First-principles data

## Bi3NbO7 [C222_1, no. 20]
HSE06 results
calculated E_g (direct): 3.16 eV
bandgap calculated with spin–orbit coupling (SOC): 2.84 eV

## Hf2MgN2Se2 [R-3m, no. 166]
HSE06 results
calculated E_g (direct): 3.29 eV

## In8S8Se14W7 [R3, no. 146]
HSE06 results
calculated E_g (direct): 1.03 eV
bandgap calculated with spin–orbit coupling (SOC): 0.91 eV

## Cd2In2Se5 [P21]
HSE06 results
calculated E_g (direct): 1.74 eV

## HfO4Sn [Pmma, no. 51]
HSE06 results
calculated E_g (direct): 3.13 eV
bandgap calculated with spin–orbit coupling (SOC): 3.14 eV

## AlBeO4V [Pnma, no. 62]
HSE06 results
calculated E_g (direct): 2.69 eV

## V2O5 [Ama2]
HSE06 results
calculated E_g (direct): 2.65 eV
crystal density: 2.39 g/cm³
energy above the convex hull of competing phases: -38 meV per atom
observed: V2O5 (Pmmn): smallest direct gap = 2.3 eV (powder, diffuse reflectance), density = 3.36 g/cm³ (293 K)

## MnO6ScSm2 [P2_1/c, no. 14]
r2SCAN+U results
remark: 4f levels left out
calculated E_g (direct): 1.56 eV

## Be2SiO4 [R-3]
HSE06 results
calculated E_g (direct): 7.94 eV
observed: band gap = 8.5 eV (single crystal, 300 K, estimate from VUV reflection and luminescence excitation spectra)

## Be2Te3Zn [Cc, no. 9]
HSE06 results
calculated E_g (direct): 3.11 eV
bandgap calculated with spin–orbit coupling (SOC): 2.44 eV
crystal density: 5.29 g/cm³
energy above the convex hull of competing phases: 14 meV per atom

## As3CsO12Zr2 [P2_13, no. 198]
HSE06 results
calculated E_g (direct): 6.45 eV

## ScGaTeS2 [P-3m1]
HSE06+D3 results
calculated E_g (direct): 2.29 eV
bandgap calculated with spin–orbit coupling (SOC): 1.54 eV
crystal density: 4.23 g/cm³
energy above the convex hull of competing phases: 78 meV per atom

## pyrochlore lanthanum dititanate
HSE06 results
calculated E_g (direct): 4.47 eV
crystal density: 5.75 g/cm³
energy above the convex hull of competing phases: 60 meV per atom
observed: La2Ti2O7 (P21): density = 5.6 g/cm³; La2Ti2O7 (monoclinic perovskite, P21): band gap = 3.8 eV

## AsCaInMgSi [P3m1, no. 156]
HSE06 results
calculated E_g (direct): 1.18 eV

## Ca3PbS4 [P2_1/m, no. 11]
HSE06 results
calculated E_g (direct): 3.40 eV
bandgap calculated with spin–orbit coupling (SOC): 2.93 eV

## AgFeMo2O8 [C2/c, no. 15]
r2SCAN+U results
calculated E_g (direct): 1.84 eV

## MgO2V [I4_1/amd, no. 141]
r2SCAN+U results
calculated E_g (direct): 2.97 eV

## F3O9SbZn8 [Imm2, no. 44]
HSE06 results
calculated E_g (direct): 2.25 eV
crystal density: 5.84 g/cm³
energy above the convex hull of competing phases: 48 meV per atom

## Cd4SSeTe2 [I-4, no. 82]
HSE06+D3 results
calculated E_g (direct): 1.64 eV
bandgap calculated with spin–orbit coupling (SOC): 1.46 eV
crystal density: 5.73 g/cm³
energy above the convex hull of competing phases: 13 meV per atom

## Br2Sr3Te2 [R-3m, no. 166]
HSE06 results
calculated E_g (direct): 3.69 eV

## Mg7Ni5O15Zn3 [P1, no. 1]
r2SCANh results
calculated E_g (direct): 4.45 eV
crystal density: 5.41 g/cm³
energy above the convex hull of competing phases: 22 meV per atom

## Be3CdHg2Te6 [I-42d, no. 122]
r2SCAN+rVV10 results
calculated E_g (direct): 1.53 eV

## BeO [P42/mnm]
HSE06 results
calculated E_g (direct): 9.13 eV
observed: BeO (wurtzite, P63mc): band gap = 10.6 eV

## B4GeO7 [Pmn2_1, no. 31]
HSE06 results
calculated E_g (direct): 6.23 eV
bandgap calculated with spin–orbit coupling (SOC): 5.56 eV
crystal density: 3.82 g/cm³
energy above the convex hull of competing phases: 39 meV per atom